First-principles data

PtAuO<sub>2</sub> (platinum gold oxide) (space group #10); revTPSS; calculated electronic band gap: 0.00 eV
Fe<sub>9</sub>Al<sub>8</sub>In<sub>4</sub> intermetallic (space group #1), +0.75% biaxial strain in the (100) plane; DFT-HSE06; calculated electronic band gap: 0.00 eV
hexagonal ZnTe (space group #186), +2% uniaxial strain along [11-20], other dimensions held; DFT-HSE06; calculated electronic band gap: 2.06 eV; vs observed: ZnTe (P63mc): band gap 2.3 eV (nanostructure, micro-photoluminescence of single nanowires at room temperature)
InAg<sub>2</sub>SnBi intermetallic (space group #12); HISS; calculated electronic band gap: 0.00 eV
CoSe (cobalt selenide) (space group #131); MS0; calculated electronic band gap: 0.00 eV
CoNi<sub>2</sub>Pt<sub>3</sub>Al<sub>6</sub> intermetallic (space group #6); r2SCAN+rVV10; calculated electronic band gap: 0.00 eV
Mo<sub>2</sub>As<sub>3</sub> (molybdenum arsenide) (space group #12), +0.8% biaxial strain in the (001) plane; DFT-HSE06; calculated electronic band gap: 0.00 eV
Hf<sub>3</sub>TaBi<sub>2</sub>As<sub>2</sub> (hafnium tantalum bismuth arsenide) (space group #156); HSEsol; calculated electronic band gap: 0.00 eV
Mo3S3Se2Te (space group P3m1); HLE17; calculated electronic band gap: 0.00 eV
Co<sub>3</sub>Pt<sub>4</sub>Cu intermetallic (space group #123); DFT-PBEsol; calculated electronic band gap: 0.00 eV
Ag<sub>2</sub>CuSiTe<sub>4</sub> (space group #121); r2SCAN-L; calculated electronic band gap: 0.00 eV
CIP (space group Pmmn); rVV10; calculated electronic band gap: 2.56 eV